First-principles data

Within vdW-DF-cx, Gd3Ga5O12 (Ia-3d) is found to have a spin moment of Gd of 6.83 μB.
Within vdW-DF3-opt2, LuNi2B2C (I4/mmm, tetragonal) is found to have a bulk modulus of 198 GPa.
hexagonal LaBr3 was studied in DFT-PBE, where its volume equals 32.2 Å³/atom. In experiments on it, the volume is 30.98 Å³/atom (diffraction).
Sm4GaSbS9 (Aea2, orthorhombic) (r²SCAN-relaxed geometry) was studied in r2SCAN with independent particles and HSE06's gap, where absorption reaches 1 per μm (remark: by direct transitions alone, 0.09 eV above the indirect gap; 4f levels left out), where its theoretical optical gap equals 3.17 eV. In the lab, it shows a band gap of 2.23 eV (orthorhombic).
chalcopyrite AgGaS2 was studied in BLYP, where its elastic constant C33 equals 65.2 GPa, its elastic constant C44 equals 28.4 GPa and its elastic constant C66 equals 29.9 GPa. As measured, it has a C33 of 75.8 GPa (chalcopyrite, Brillouin scattering), a C44 of 24.1 GPa (tetragonal, single crystal, 298 K) and a C66 of 30.8 GPa (chalcopyrite, Brillouin scattering).
Within vdW-DF3-opt2, Ti4Ni2O (Fd-3m, cubic) is found to have a net moment of 0.05 μB/atom.
BaMn2P2 (I4/mmm, tetragonal) was studied in SCAN, where its bulk modulus equals 56 GPa.
Within DFT-HSE06, Na2In2SiS6 (Cc, monoclinic) is found to have a volume of 25.6 Å³/atom. When it is measured, the volume is 24.43 Å³/atom (293 K, diffraction).
La3Te4 (I-43d, cubic) was studied in HSE06, corrected for spin-orbit coupling, where its energy of formation equals -1.83 eV/atom.
MgGa2S4 (C2/c, monoclinic) was studied in PBE0 (remark: of the electrons alone, at long wavelengths), where its refractive index equals 2.22 and its birefringence equals 0.0836.
Within r2SCANh, CdSb (Pbca, orthorhombic) is found to have a theoretical band gap of 0.71 eV. In the lab, it shows a band gap of 0.46 eV.
Within DFT-PBE, scheelite-type BaWO4 (I41/a) (remark: without LO-TO splitting) is found to have a top optical phonon of 904 cm-1. As measured, it has a highest zone-centre phonon of 926 cm⁻¹ (scheelite, single crystal, 300 K, Raman scattering).
gamma-CuI (F-43m) (on the r2SCAN+rVV10 structure) was studied in r2SCAN+rVV10 with independent particles and HSE06's gap, where its electronic permittivity equals 5.32. Experimentally, it has an electronic permittivity of 4.84.
Zr5Sn3 (P63/mcm) was studied in HSE06, corrected for spin-orbit coupling, where its energy of formation equals -0.68 eV/atom. In experiments on it, the formation enthalpy is -569.6 kJ/mol, or -0.7379 eV/atom (direct synthesis calorimetry).
CoS2 (Pa-3, cubic) was studied in PBE0, where its net moment equals 0.33 μB/atom. Experimentally, it has a saturation moment per atom of 0.28 μB (ground state).
Within DFT-HSE06, SmPd2Al3 (P6/mmm, hexagonal) is found to have a lattice constant a of 5.428 Å and a lattice constant c of 4.189 Å. In experiments on SmPd2Al3 (P6/mmm), a = 5.397, c = 4.199 Å (single crystal, 20 K, single-crystal neutron diffraction).
InSb2S4Cl (C2/m, monoclinic) was studied in BLYP (remark: it relaxed far from the starting structure), where its theoretical least direct gap equals 1.53 eV. Measurements on it find a band gap of 1.8 eV (UV-vis diffuse reflectance).
Within r2SCAN+rVV10, KLuW2O8 (C2/c, monoclinic) is found to have a highest phonon at Γ with LO-TO splitting of 948 cm⁻¹.
CeB6 (Pm-3m, cubic) was studied in SCAN, where its volume equals 10.0 Å³/atom. Experiment gives CeB6 (Pm-3m) a volume of 10.11 Å³/atom (100 K, diffraction).
Within DFT-PBEsol, Li2PbGeS4 (I-42m, tetragonal) is found to have a lattice constant a of 6.499 Å. As measured, it has a = 6.522, c = 7.76 Å.
Within revTPSS, Pd2Si (P-62m, hexagonal) is found to have an energy of formation of -0.77 eV/atom. In experiments on Pd2Si (P-62m), the formation enthalpy is -0.8297 eV/atom.
omeiite (OsAs2) was studied in optB88-vdW, where its volume equals 17.5 Å³/atom. As measured, OsAs2 (Pnnm) has a volume of 16.66 Å³/atom (298 K, diffraction).
antifluorite K2S was studied in HSEsol, where its volume equals 32.8 Å³/atom. As measured, it has a volume of 33.65 Å³/atom (diffraction).
Within DFT (LDA), σ-Ta2Al is found to have a volume of 16.3 Å³/atom.